DFT results

1. ZrTa2SnSe8 (space group P2/m), uniaxial [010] strain of +2%: LDA calculated band gap 0.0 eV
2. N (space group C2/m), 1 GPa: r2SCAN+D3(BJ) calculated band gap 7.3 eV; vs experiment: N2 (Pa-3): optical gap 8.5 eV (film, 6 K, VUV absorption)
3. Nb5Te4 (space group I4/m), +3.38% [001]/[100] shear strain: BEEF-vdW calculated band gap 0.0 eV
4. alpha-Li3N, (0001) in-plane biaxial strain of +2%: r2SCAN+D4 calculated band gap 1.5 eV; vs experiment: unstrained Li3N (P6/mmm): band gap 2.2 eV (300 K)
5. ScTaS4 (space group P2/m), biaxially strained by +2.4% in the (100) plane, cell otherwise fixed: HISS+SOC calculated band gap 1.3 eV
6. CaGe2S3 (space group I4/mmm): r2SCAN calculated band gap 0.7 eV
7. C7H8O2Se (space group P-1): LDA calculated band gap 2.4 eV
8. KMn2F7 (space group Cmmm): HSE06 (remark: doubtful) calculated band gap 2.2 eV
9. ordered Sr0.5Ca0.5PdAl2Si (space group C2), (100) in-plane biaxial strain of -2.4%: HSE06 calculated band gap 0.0 eV
10. Ti3TaTl2C2 (space group P3m1): HSE06 calculated band gap 0.0 eV
11. ZrTi2N3 (space group I4/mmm), -2.25% uniaxial strain along [110]: r2SCAN calculated band gap 0.0 eV
12. GdVO4 (space group I41/amd), (100) in-plane biaxial strain of -1.5%: HSE06 calculated band gap 4.5 eV
13. CsGaSe3 (space group Cc): BEEF-vdW calculated band gap 1.9 eV; vs experiment: CsGaSe3 (monoclinic, one-dimensional chains with diselenide units, P21/c): band gap 2.17 eV (powder, UV/vis diffuse reflectance)
14. K2TaNbO6 (space group Cm): evGW0@r2SCAN calculated band gap 3.8 eV; vs experiment: KTa0.5Nb0.5O3 (alloy): band gap 3.6 eV
15. C5H5BO4 (space group P21/c), +2.4% biaxial strain in the (001) plane: DD-RSH-CAM calculated band gap 5.5 eV
16. K5PdAgO2 (space group P4/mmm), [001] axis strained by +2%, remaining dimensions unchanged: M06-2X (remark: doubtful) calculated band gap 2.9 eV
17. Na2LaYS4 (space group P2/m), constrained to the Na2LaYSe4 lattice: TPSSh calculated band gap 3.4 eV
18. VO2 (space group Fm-3m): PBEsol+SOC calculated band gap 0.0 eV; vs experiment: VO2 (monoclinic, P21/c): band gap 0.7 eV (low-temperature semiconducting phase)
19. beta-Li3TaO4 (space group C2/c), +2% uniaxial strain along [001], other dimensions held: r2SCAN calculated band gap 5.1 eV; vs experiment: unstrained Li3TaO4 (C2/c): smallest direct gap 4.85 eV (diffuse reflectance)
20. C10H12N2O4 (space group P-1): HSE06+D3 calculated band gap 5.3 eV
21. NbV8Mo (space group C2/m): MS-B86bl calculated band gap 0.0 eV
22. BaCuBiS3 (space group P21/m): HSE06 calculated band gap 1.9 eV
23. beta-SnS (space group Cmcm), biaxially strained by +3% in the (001) plane, cell otherwise fixed: HSE06 calculated band gap 1.0 eV; vs experiment: unstrained SnS (Pnma): band gap 1.08 eV (300 K, optical absorption)
24. ordered Sc2Te0.75Se2.25 (space group C2), (010) in-plane biaxial strain of +4.5%: r2SCAN calculated band gap 0.8 eV
25. SnH2F2 (space group C2/c): DD-RSH-CAM calculated band gap 8.4 eV
26. PbB2HfO6 (space group R-3): HSE06 calculated band gap 5.7 eV
27. ordered RbMg0.5Zn0.5F3 (space group Fm-3m), constrained to the Rb2MgCdF6 lattice: HSE06 calculated band gap 7.4 eV
28. C4H7BrINTe2 (space group Cc), at 9 GPa: r2SCAN calculated band gap 1.3 eV
29. ordered In0.25Al0.75As (space group Cmmm): r2SCAN calculated band gap 0.0 eV
30. MgScIr4 (space group F-43m), uniaxial [111] strain of +1%: HSE06 calculated band gap 0.0 eV
31. Fe5Pt2PdNi2 (space group P4/mmm), (100) in-plane biaxial strain of -2.4%: r2SCAN calculated band gap 0.0 eV
32. BaAuCu2 (space group R-3m): HISS calculated band gap 0.0 eV